First-principles data

With PBEsol, we obtain for GaSiP [Cm, no. 8] a computed band gap of 0.90 eV.
Calculations on a neutral Ir vacancy defect (Vac_Ir) (site 1 of 5) in ScHf3Ir12 [P4/mmm, no. 123] (32-atom supercell, elemental reference states) with r2SCAN+D3(BJ)-ATM yield a defect formation energy of 2.78 eV.
With r2SCAN, we obtain for Sr2TiSnO6 [Fm-3m, no. 225] a density of 5.718 g/cm³, a mean distance to the nearest neighbour of 2.134 Å, a lattice constant a of 7.982 Å and a mean distance from Sr to its 12 nearest neighbours of 2.822 Å.
With BEEF-vdW, we obtain for Sr3Mg4Au4 [Immm, no. 71] a density of states within about 0.4 eV of the Fermi level of 0.491 states/eV per atom.
Calculations on a (110)-oriented Ni3Ga2Al surface [P4/mmm, no. 123] (film thickness 4.0 Å) with PBEsol (remark: doubtful) yield a density of states within about 0.2 eV of the Fermi level of 0.653 states/eV per atom.
Calculations on a (010)-oriented In4GaTe5 surface [Immm, no. 71] (film thickness 6.1 Å) with r2SCAN (remark: doubtful) yield a density of states within about 0.2 eV of the Fermi level of 0.289 states/eV per atom.
With PET-OMat-S (machine-learned potential), we obtain for BaCaCoN2 [C2/m, no. 12] a volume of 19.4 Å³/atom.
With r2SCAN+rVV10, we obtain for a neutral Ba vacancy (next to 4 Br and 2 Ge) in Ba4GeBr4 [C2/m] (27-atom cell) a computed widest gap near the Fermi level of 0.730 eV and a computed gap between filled and empty levels of 0.279 eV.
Calculations on Be2Cu4SiGeSe8 [Imm2, no. 44] with PBEsol yield a volume of 19.7 Å³/atom.
With r2SCAN, we obtain for MgHgZn2Te2Se2 [P1, no. 1] a hole mass (harmonic mean over directions) of 0.282 m_e, a shear modulus (Hill average) of 19.86 GPa, a Young's modulus (Hill average) of 52.57 GPa, an energy of mixing from MgHgZn2Te4 and MgHgZn2Se4 in the I-4 structure of 10.11 meV/atom, a Poisson's ratio (Hill average) of 0.323 and a longitudinal speed of sound in a polycrystal of 3.663 km/s.
With MACE-MPA-0+D3(BJ) (machine-learned potential), we obtain for U2S3OCl4 [R3m] a shear modulus (Hill average) of 12.79 GPa, a Young's modulus (Hill average) of 31.89 GPa, a highest zone-centre vibration of the computed cell of 932.2 cm⁻¹ and a Poisson's ratio (Hill average) of 0.247.
Calculations on a neutral H self-interstitial (H_i) in YHBr2 [R3m, no. 160] (28 atoms per supercell) with r2SCAN yield a net spin moment of the cell of 1 μB and a largest spin moment on one atom of 0.049 μB.
With LDA, we obtain for a (001) slab of RhPt2 (thickness ≈ 12 Å) a work function of 5.80 eV.
Calculations on a neutral O interstitial defect (O_i) in LaZnF5 [C2/c, no. 15] (28-atom supercell, elemental reference states) with r2SCAN yield a defect formation energy of 2.40 eV.
Calculations on a (010)-oriented Cd2ZnS2Te surface [Imm2, no. 44] (film thickness 4.2 Å) with SG4 yield a computed smallest direct gap of 1.420 eV.
Calculations on V2WMoSi8 [P2/m, no. 10] with r2SCAN yield a lattice constant a of 6.311 Å, a lattice constant b of 3.174 Å and a lattice constant c of 8.395 Å.
Calculations on As substituting for Si (site 2 of 2) in Ti10Ge3Si3 [Amm2] (1 in 6) with PBEsol yield a density of states within about 0.4 eV of the Fermi level of 0.739 states/eV per atom.
With PBEsol+D3(BJ), we obtain for a (11-20)-oriented In4GaAs5 surface [R3m, no. 160] (film thickness 8.5 Å) an ionization energy of 4.94 eV.
With vdW-DF-cx, we obtain for a (010)-oriented La3Pt4Ge2 surface [C2/m, no. 12] (film thickness 4.3 Å) a computed band gap of 0.00 eV.
Calculations on L10 VPt with r2SCAN yield a lattice constant a of 2.684 Å, a lattice constant c of 3.887 Å, a density of 14.59 g/cm³, a mean distance to the nearest neighbour of 2.684 Å and a shortest distance between two atoms of 2.684 Å. In the lab, it shows a = 2.694, c = 3.88 Å (diffraction).
Calculations on the (11-20) surface of V4C2PS [P-6m2] (4.6 Å film) with PBEsol yield a work function of 4.43 eV.
With PBE0, we obtain for a neutral Sc self-interstitial (Sc_i) in ScCr2AlO6 [R3, no. 146] (40 atoms per supercell) a computed widest gap near the Fermi level of 1.639 eV, a computed gap between filled and empty levels of 0.879 eV, a net spin moment of the cell of 21 μB and a largest spin moment on one atom of 2.469 μB.
With PBEsol, we obtain for a neutral Al vacancy defect (Vac_Al) in MgAu8Al2 [P-1, no. 2] (33-atom supercell, elemental reference states) (remark: doubtful) a defect formation energy of 1.75 eV.
Calculations on the (110) surface of Ir5Pt [P4/mmm] (7.7 Å film) with r2SCAN+SOC (remark: doubtful) yield a density of states within about 0.2 eV of the Fermi level of 1.331 states/eV per atom.